First-principles data

## monoclinic Sb2O3 [#14]
DFT (r2SCAN) results
volume: 18.3 Å³ per atom
experimental value: Sb2O3 (Fd-3m): volume 17.17 Å³/atom (diffraction)

## hexagonal CsAmSe2 [#194]
hybrid DFT (HSE06) results
calculated least direct gap: 1.60 eV